Calculated properties

At the GFN1-xTB (tight binding) level, ordered W0.5Mo0.5S1.5Se0.5 (No. 156) (remark: doubtful: it relaxed to a cell whose proportions differ from the given one's by over 8%) shows an atomic volume of 17.7 Å³/atom. At the PBEsol level, sulvanite Cu3NbTe4 (remark: without LO-TO splitting) shows a highest phonon wavenumber at q = 0 (without LO–TO splitting) of 262 1/cm. At the PBEsol level, BaAlGaSe4 (Ama2) shows a static dielectric constant of 9.5. According to PBEsol, CrC (chromium monocarbide) (No. 63) has a lowest zone-center optical phonon frequency (negative if imaginary) of 204.0 1/cm. According to vdW-DF3-opt2, Hg2Zn4S3Se3 (P3m1) (+2% uniaxial strain along [0001]) has a strain energy of 2.293 meV/atom and a uniaxial stress σ (positive in tension) of 1.754 GPa. According to MS0, Ga2S2Te (No. 109) (+0.75% biaxial strain in the (110) plane) has a computed bandgap of 2.54 eV. At the r²SCAN+SOC level, Cu2LaSb2Zr (No. 164) shows a computed bandgap of 0.00 eV. At the CAM-B3LYP level, BrClH2Na4O2 (No. 6) shows a computed bandgap of 7.75 eV. According to r²SCAN+SOC, Rh2CuSi (Immm) has a density of states N(E) averaged over approximately EF ± 0.4 eV of 0.427 states/eV per atom. According to PET-MAD-S 1.6 (machine-learned potential), InBN2 (P-4m2) (at 1.5 GPa) has an atomic volume of 9.9 Å³/atom. According to SevenNet-0 (machine-learned potential), Cr3V (No. 71) has an atomic volume of 11.9 Å³/atom. According to PET-OMAD-S (machine-learned potential), antiperovskite CInY3 (remark: without LO-TO splitting) has a highest phonon wavenumber at q = 0 (without LO–TO splitting) of 320 1/cm. According to WC, Cu7Ti (No. 225) has a computed bandgap of 0.00 eV. According to PBEsol, BeCu4S4Te (No. 160) has a lowest zone-center optical phonon frequency (negative if imaginary) of 40.06 1/cm. According to HSE06, ordered Zr0.5Ti0.5PtSi (No. 115) (-1.6% biaxial strain in the (100) plane) has a computed smallest valence-to-conduction band gap at the same k-point of 1.692 eV. At the PBEsol level, ordered Hf0.5Ti0.5SnC2 (No. 156) (-2% biaxial strain in the (11-20) plane) shows a strain energy of 9.706 meV/atom and an avg. in-plane stress (+ = tension) of -5.036 GPa. At the PBEsol level, AlCuNiTi (No. 216) shows a bulk modulus of 165 GPa. According to DD-r²SCANH, CsPb2F5 (I4/mmm) has a computed bandgap of 6.43 eV. According to PET-OMAD-S+D3(BJ) (machine-learned potential), Ca2NaOSb (No. 123) has a lowest zone-center optical phonon frequency (negative if imaginary) of 133.3 1/cm, a direction-averaged lattice contribution to the thermal conductivity at 300 K of 6.228 W/m·K, a lattice thermal conductivity perpendicular to the c axis at 300 K of 6.459 W/m·K, a c-axis component of the lattice thermal conductivity tensor at 300 K of 5.766 W/m·K and a mean κ_lat of the monoisotopic crystal at T = 300 K of 6.311 W/m·K. According to optB88-vdW, As4Cl4SSe3 (No. 8) (remark: doubtful: it includes the strain energy of another functional's geometry) has a formation enthalpy of -0.47 eV/atom. At the PET-MAD-S 1.6 (machine-learned potential) level, ordered AlP0.4Sb0.6 (No. 44) shows an atomic volume of 25.5 Å³/atom. At the AM05 level, CaF6Pb2 (No. 71) shows an atomic volume of 15.7 Å³/atom. According to PET-OMat-S+D3(BJ) (machine-learned potential), fluorite ceria (+1% biaxial strain in the (111) plane) has an atomic volume of 13.5 Å³/atom. When unstrained CeO2 (Fm-3m) is measured, the volume is 13.19 Å³/atom (295 K, diffraction). At the PBEsol level, MoNb6Pd (No. 139) shows an electron-phonon resistivity at 300 K of 22.0 μΩ·cm. At the r²SCAN level, GaPO4 (gallium phosphate) (No. 20) shows a mass density of 3.262 g/cm3, a nearest-neighbor distance averaged over all atoms of 1.580 Å, a unit-cell parameter a of 6.964 Å, a lattice parameter b of 6.988 Å, a length of lattice vector c of 6.891 Å and a ⟨d⟩ from the P site to its 4 NNs of 1.531 Å. When it is measured, the density is 3.26 g/cm³ (orthorhombic (pseudotetragonal), metastable modification, X-ray density) and a = 6.967, b = 6.967, c = 6.866 Å (diffraction, on the paper's own axes). At the r²SCAN level, ordered In0.75Ga0.25P0.25Sb0.75 (No. 160) shows a unit-cell parameter a of 4.446 Å, a length of lattice vector c of 43.71 Å, a mass density of 5.395 g/cm3 and a nearest-neighbor distance averaged over all atoms of 2.669 Å. At the HISS level, AgZn (No. 166) shows a computed bandgap of 0.00 eV. In the lab, AgZn (phase not stated) shows a band gap of 0 eV (metallic, no gap). At the PBEsol level, B2NbO6Rb (No. 148) shows a static dielectric constant of 12.1. At the r²SCAN level, AgInMg2Se4 (No. 121) (+1.5% biaxial strain in the (100) plane, other dimensions held) (remark: without LO-TO splitting) shows a highest phonon wavenumber at q = 0 (without LO–TO splitting) of 268 1/cm. According to PET-OMat-S (machine-learned potential), MgCuGa (P-62m) has an atomic volume of 16.4 Å³/atom. According to MACE-MPA-0+D3(BJ) (machine-learned potential), wolframite-type gallium tantalate (-2.4% biaxial strain in the (001) plane) has a strain energy of 14.34 meV/atom and an avg. in-plane stress (+ = tension) of -9.204 GPa. According to r²SCAN, CsScS2 (P63/mmc) (-4.5% uniaxial strain along [1-100]) has an atomic volume of 25.3 Å³/atom.